{"compound": "rock-salt lutetium nitride", "measured": "formation enthalpy = -1.76 eV/atom (rock salt)", "method": "HSEsol", "heat of formation [eV/atom]": -2.01}
{"compound": "zircon-type cerium vanadate", "method": "rev-vdW-DF2", "net magnetic moment μ [Bohr magnetons per atom]": 0.17}
{"compound": "rhombohedral tetracesium lead hexabromide", "system": "r2SCAN+rVV10 optimized structure", "measured": "optical gap = 3.94 eV (single crystal, 295 K, optical absorption)", "method": "B3LYP", "theoretical min. direct gap [eV]": 5.14}
{"compound": "K2Hg3Sn2S8", "space_group": "Aea2", "method": "HSE06+D3", "theoretical min. direct gap [eV]": 2.91}
{"compound": "Cs2CdSn3Se8", "space_group": "P212121, #19", "measured": "band gap = 2.16 eV (orthorhombic)", "method": "r2SCAN meta-GGA", "theoretical electronic band gap [eV]": 1.70}
{"compound": "In(OH)3 (indium hydroxide)", "space_group": "R-3, #148", "system": "r2SCAN-optimized structure", "measured": "In(OH)3 (Im-3): band gap = 5.17 eV", "method": "G₀W₀@r2SCAN", "theoretical min. direct gap [eV]": 5.77}
{"compound": "La2O2(SO4) (lanthanum oxysulfate)", "space_group": "C2/c, #15", "measured": "band gap = 5.3 eV (monoclinic)", "method": "BEEF-vdW", "theoretical electronic band gap [eV]": 4.42}
{"compound": "Ba3Dy2P4S16", "space_group": "Pbcn, #60", "measured": "volume = 24.72 Å³/atom (293 K, diffraction)", "method": "rVV10", "volume per atom [Å3/atom]": 25.1}